First-principles data

When Pb1 Pt2 Sc1 (Fm-3m, No. 225) is calculated with SevenNet-l3i5 (machine-learned potential) (remark: without LO-TO splitting), the top zone-centre optical mode is 145 1/cm.
We ran PBEsol on inverse spinel dizinc stannate (Imma, No. 74) (remark: without LO-TO splitting) and found that its top zone-centre optical mode is 623 1/cm. Experiment gives Zn2SnO4 (inverse spinel, Fd-3m) a highest zone-centre phonon of 667 cm⁻¹ (ceramic, 300 K, Raman spectroscopy).
When MgZr2C (R3m) is calculated with MACE-MPA-0 (machine-learned potential) (remark: without LO-TO splitting), the top zone-centre optical mode is 462 1/cm.
When Ga2PN (P4/mmm) (-1.2% biaxial strain in the (001) plane) is calculated with r²SCAN (remark: without LO-TO splitting), the top zone-centre optical mode is 377 1/cm.
We ran HSE06 on Al1 Nb1 Pt2 (P4/mmm, No. 123) (remark: without LO-TO splitting) and found that its top zone-centre optical mode is 339 1/cm.
We ran SevenNet-0 (machine-learned potential) on Ir1 O4 Pd1 (Cmmm, No. 65) ((001) plane strained biaxially by +0.75%) (remark: without LO-TO splitting) and found that its top zone-centre optical mode is 642 1/cm.
We ran r²SCAN+rVV10 on Al3 Ga1 N3 Sb1 (P3m1, No. 156) (remark: without LO-TO splitting) and found that its top zone-centre optical mode is 786 1/cm.
We ran PBEsol on Ge1 Mo1 Si1 (P3_212, No. 153) ((0001) plane strained biaxially by +0.75%) (remark: without LO-TO splitting) and found that its top zone-centre optical mode is 357 1/cm.
We ran PBEsol on Ag4 Bi3 In1 Sb4 (Pm, No. 6) (remark: without LO-TO splitting) and found that its top zone-centre optical mode is 149 1/cm.
When LaLuO3 (lanthanum lutetium oxide) (P-6m2, No. 187) is calculated with r²SCAN+D3(BJ) (remark: without LO-TO splitting), the top zone-centre optical mode is 638 1/cm.
We ran HSE12s on Li1 P1 Pd1 (F-43m, No. 216) (remark: without LO-TO splitting) and found that its top zone-centre optical mode is 424 1/cm.
When F6 In1 Na1 Rb2 (I4/m, No. 87) is calculated with HSE06 (remark: without LO-TO splitting), the top zone-centre optical mode is 507 1/cm.
We ran PBEsol on Cr1 Ta4 (R-3m, No. 166) (remark: without LO-TO splitting) and found that its top zone-centre optical mode is 217 1/cm.
We ran optB88-vdW on SnGe3STe3 (Pm) (remark: without LO-TO splitting) and found that its top zone-centre optical mode is 210 1/cm.
We ran LDA on ordered Ga0.5Al0.5Sb (Pmn2_1, No. 31) (remark: without LO-TO splitting) and found that its top zone-centre optical mode is 321 1/cm.
We ran HSE06 on In2 O5 Se1 Sr3 (P4/mmm, No. 123) (constrained to the Ba3In2O5Se lattice) (remark: without LO-TO splitting) and found that its top zone-centre optical mode is 657 1/cm.
We ran PET-MAD-S 1.6 (machine-learned potential) on Cd1 Sb2 Sr2 (Cmc2_1, No. 36) (remark: without LO-TO splitting) and found that its top zone-centre optical mode is 159 1/cm.
We ran PET-OMat-S (machine-learned potential) on Ga1 Mg3 (Pm-3m, No. 221) (remark: without LO-TO splitting) and found that its top zone-centre optical mode is 259 1/cm.
When InGaTe3 (Cmc21) is calculated with r²SCAN+D3(BJ) (remark: without LO-TO splitting), the top zone-centre optical mode is 231 1/cm.
We ran r²SCAN+D4 on Br4 Cd1 Na2 (Cmmm, No. 65) (remark: without LO-TO splitting) and found that its top zone-centre optical mode is 196 1/cm.
When Mo3 Nb5 (P4/mmm, No. 123) (at a pressure of 6 GPa) is calculated with r²SCAN (remark: without LO-TO splitting), the top zone-centre optical mode is 262 1/cm.
When P1 Ti1 V1 (Pmmn, No. 59) is calculated with PBEsol (remark: without LO-TO splitting), the top zone-centre optical mode is 412 1/cm.
When Al7 Co1 (P2/m, No. 10) is calculated with MACE-MPA-0 (machine-learned potential) (remark: without LO-TO splitting), the top zone-centre optical mode is 323 1/cm.
When Rh3PtAl4 (Pmmm) is calculated with PBEsol (remark: without LO-TO splitting), the top zone-centre optical mode is 337 1/cm.